YVO4 (space group I41/amd), Ta substituting for V, 1 in 6
functional: r2SCAN
theoretical widest band gap in the vicinity of the Fermi level: 3.423 eV
theoretical energy gap between occupied and unoccupied states: 3.423 eV
lab value: undoped YVO4 (zircon, I41/amd): band gap = 3.8 eV (single crystal, optical absorption and reflectance)

SnGe10Si (space group Cm), point defect Si_{i}^{0}, vs. pure elements, 36 atoms/cell
functional: MS-B86bl
remark: doubtful: it includes the strain energy of another functional's geometry
E_f: 3.05 eV

Ba4Mg5La (space group P4/mmm)
functional: SevenNet-0 (machine-learned potential)
remark: without LO-TO splitting
highest-frequency Γ mode without LO–TO splitting: 146 1/cm

(100) red lead surface (space group Pbam), 6.8 Å thick layer
functional: LDA
theoretical band gap: 1.79 eV
lab value: bulk Pb3O4 (red lead, P42/mbc): band gap = 2.25 eV

Al3Ga3N4P2 (space group P3m1), point defect S_{N} (site 3 of 4), 1 of 12 replaced
functional: PBEsol
near-Fermi-level density of states (DOS, window half-width ≈ 0.4 eV): 0.135 states/eV per atom

Cu3AsS4 (space group P-43m)
functional: LDA
near-Fermi-level density of states (DOS, window half-width ≈ 0.4 eV): 0.365 states/eV per atom

AgAl (space group P21/m)
functional: r2SCAN
near-Fermi-level density of states (DOS, window half-width ≈ 0.4 eV): 0.219 states/eV per atom

ordered CuIn1.5Ga0.5 (space group P-4m2), point defect Sn_{In} (site 2 of 3), 1 of 12 replaced
functional: r2SCAN
near-Fermi-level density of states (DOS, window half-width ≈ 0.4 eV): 0.299 states/eV per atom

ZrTaCo4 intermetallic (space group F-43m), point defect Ta_{Zr}^{0}, supercell of 24 atoms
functional: HSE06
near-Fermi-level density of states (DOS, window half-width ≈ 0.4 eV): 0.484 states/eV per atom
spin polarization P close to the Fermi level: 36.51 %
total spin moment ms of the cell: 22.79 μ_B
maximum spin magnetic moment on a single atom: 1.849 μ_B

cobalt molybdenum arsenide (CoMoAs2) (space group P63/mmc), (10-10) facet, 5.9 Å thick layer
functional: r2SCAN
specific surface energy: 1.68 J m⁻²

copper silver indium telluride (CuAg3In4Te8) (space group R3m)
functional: PET-MAD-S 1.6 (machine-learned potential)
Debye characteristic temperature from elastic data: 147.9 K

rock-salt gallium telluride (space group Fm-3m), point defect Si_{Ga}, 1 of 27 replaced
functional: LDA
remark: doubtful: it includes the strain energy of another functional's geometry
ΔE_sub: 0.77 eV